Computed values

compound  symmetry  case  functional  remark  result  lab value
YGa2N3  P-3m1  -  DFT (PBE)  -  hole conductivity effective mass (directional harmonic mean) 0.685 m_e; arithmetic mean of the Voigt and Reuss shear moduli 73.03 GPa; Hill-averaged Young's modulus 192.5 GPa; second-order elastic constant C11 322.3 GPa; second-order elastic constant C12 123.8 GPa  -
rhombohedral ordered Sn0.4Ge0.6Se0.6Te0.4  R3m  -  DFT (PBE)  -  bulk modulus B0 33 GPa  -
B2NP  P3m1  -  DFT (PBE)  -  softest optical mode frequency at q = 0 (negative if unstable) 279.3 cm^-1  -
PbZnAsI  Pmm2  -  DFT (PBEsol)  -  average volume per atom 33.3 Å³/atom  -
delta-MoN  P63mc  -1% biaxial strain in the (0001) plane  MACE-MPA-0 (machine-learned potential)  doubtful  average volume per atom 9.8 Å³/atom  unstrained MoN (P63mc): volume = 10.01 Å³/atom (diffraction)
monoclinic VMgBa3O6  C2/c  -  PBE+U  -  average volume per atom 15.6 Å³/atom  -
rhombohedral BiCsF4  R-3m  -  mBJ  -  effective mass of electrons 1.28 m_e  -
orthorhombic ordered CsSnBr1.5I1.5  Cmmm  -1% axial strain in the [100] direction  DFT (PBEsol)  -  a-axis length 11.84 Å; cell parameter along the b axis 12.36 Å; c-axis length 5.744 Å; density 4.439 g cm⁻³; mean nearest-neighbour distance 3.128 Å; shortest Cs–neighbor distance in the first coordination shell 3.834 Å  -
fluorite-type nickel disilicide  -  -  DFT (PBE)  -  DOS within ~0.2 eV of EF 0.304 states/eV per atom; average Fermi velocity 6.816 10⁵ m/s; Drude plasma energy ħω_p averaged over directions 5.653 eV; ρ × λ (directional average) 12.54 10⁻¹⁶ Ω m²  plasma energy = 4.6 eV
hexagonal ordered Si0.5Ge0.5  P-6m2  P = 1 GPa  DFT (PBE)  -  a-axis length 3.935 Å; c-axis length 13.00 Å; density 3.837 g cm⁻³; mean nearest-neighbour distance 2.412 Å; shortest Si–neighbor distance in the first coordination shell 2.384 Å; longest Si–X distance (X = first-shell neighbor) 2.431 Å  -
MgSiN2  P3m1  +1% biaxial strain in the (0001) plane  DFT (PBE)  -  calculated electronic band gap 1.41 eV  unstrained MgSiN2 (wurtzite-type superstructure, orthorhombic, Pna21): band gap = 5.6 eV (powder, X-ray absorption and emission spectroscopy)
BaPbZrNbO6  P4mm  -  SevenNet-0 (machine-learned potential)  -  ΔHf -2.61 eV/atom  -
monoclinic TaScCl8  P2  (001) plane strained biaxially by +2%  PBE+D3(BJ)  -  ε(0) 6.5  -
rhombohedral Zr2Hf2N3  R3m  (10-10) plane strained biaxially by -2.25%  PET-OMAD-S (machine-learned potential)  -  average volume per atom 12.8 Å³/atom  -
ReMoS4  -  2D slab  DFT (PBE)  -  work function φ 4.51 eV  -
TiWAl6  C2/m  -  PET-OMat-S (machine-learned potential)  -  ΔHf -0.29 eV/atom  -
tetragonal VCuRbN2  P-4m2  -  DFT (LDA)  -  DOS within ~0.2 eV of EF 0.504 states/eV per atom; largest local magnetic moment (spin contribution) 0.011 μ_B; spin polarization P close to the Fermi level 7.39 %  -
tetragonal GeBiSbSe4  I-4m2  -  DFT (PBE)  -  ΔHf -0.20 eV/atom  -
Ba2YNbO6  Fm-3m  -  DFT (LDA)  doubtful  effective mass of electrons 0.64 m_e  -
stishovite (silica)  P4_2/mnm  +2.4% axial strain in the [110] direction  DFT (PBEsol)  -  ΔE vs. the undeformed cell 7.364 meV atom⁻¹; uniaxial stress (tension positive) 12.02 GPa  -
hexagonal B6N5P  P-6m2  -  rev-vdW-DF2  -  softest optical mode frequency at q = 0 (negative if unstable) -580.1 cm^-1  -
CrCoS2I2  -  2D slab, lattice fixed to that of CoCrS2Br2  PBEsol+U  -  total magnetic moment per atom 0.86 Bohr magnetons per atom  -
Ir4InAlB4  C2/m  -  PET-MAD-S 1.6 (machine-learned potential)  doubtful: it relaxed to a cell whose proportions differ from the given one's by over 8%  arithmetic mean of the Voigt and Reuss shear moduli 78.20 GPa; Hill-averaged Young's modulus 205.8 GPa  -
orthorhombic Re3B  Cmcm  P = 10 GPa  DFT (PBEsol)  -  average volume per atom 11.9 Å³/atom  Re3B (Cmcm) at ambient pressure: volume = 12.21 Å³/atom (diffraction)
rhombohedral ordered CdSe0.5Te0.5  R3m  (0001) plane strained biaxially by +1%  PET-MAD-S 1.6+D3(BJ) (machine-learned potential)  -  average volume per atom 31.7 Å³/atom  -
cubic ruthenium (Ru)  Im-3m  -  GFN1-xTB (tight binding)  -  average volume per atom 15.2 Å³/atom  Ru (P63/mmc): volume = 13.57 Å³/atom (diffraction)
tetragonal ZnHgSb  P4/nmm  -  DFT (PBE)  -  second-order elastic constant C11 31.39 GPa; second-order elastic constant C12 35.29 GPa; second-order elastic constant C13 10.65 GPa; second-order elastic constant C33 22.85 GPa; second-order elastic constant C44 6.58 GPa  -
monoclinic ordered Sn0.4Si0.6C  Cm  -1.2% axial strain in the [010] direction  DFT (PBE)  -  longest C–X distance (X = first-shell neighbor) 2.199 Å; mean transverse normal strain 0.212 %  -
tetragonal Ga2InAs2Sb  I-4m2  -  DFT (PBEsol)  -  average volume per atom 26.5 Å³/atom  -
cubic BAs  F-43m  -  GFN1-xTB (tight binding)  -  average volume per atom 13.1 Å³/atom  volume = 13.63 Å³/atom (diffraction)
orthorhombic ordered AlP0.5As0.25Sb0.25  Pmm2  P = 6 GPa  PBE+D3  -  effective mass of electrons 0.26 m_e  -
monoclinic ordered In0.375Ga0.625Te0.125Se0.875  Cm  (100) plane strained biaxially by +2.4%, remaining dimensions unchanged  PBE+D3(BJ)  -  ΔE vs. the undeformed cell 8.324 meV atom⁻¹; average in-plane stress (σxx + σyy)/2 (tensile > 0) 2.074 GPa  -